Crystal & Space group & Case & Method & Remark & Atomic volume [A^3/atom] & experiment \\
\hline
B2 NiMn & Pm-3m & +4.5% uniaxial strain along [001] & LAK & - & 13.3 & unstrained NiMn (Pm-3m): volume 13.23 Å³/atom (diffraction) \\
orthorhombic intermetallic Ta3VWCr & Imm2, no. 44 & - & r²SCAN & - & 15.8 & - \\
tetragonal Y2NBi & P4/nmm, no. 129 & -1% biaxial strain in the (110) plane & PET-OMAD-S (machine-learned potential) & - & 22.3 & - \\
orthorhombic intermetallic FeGa & Cmcm, no. 63 & - & HSE06 & not the ground state & 14.2 & FeGa (R-3m): volume 13.33 Å³/atom (diffraction) \\
beta-ZrMo2O8 & - & -0.75% uniaxial strain along [001] & r²SCAN & - & 13.0 & unstrained ZrMo2O8 (C2/c): volume 13.00 Å³/atom (diffraction) \\
Ag4CuAl5 & P-6m2 & - & HSE06 & - & 16.1 & - \\
rhombohedral lithium bismuth sulfide LiBiS2 & R-3m, no. 166 & - & r2SCAN+D4 & - & 27.6 & - \\
tetragonal gallium aluminum nitride Ga4AlN5 & I-4m2, no. 119 & at 4 GPa & GFN1-xTB (tight binding) & - & 12.3 & - \\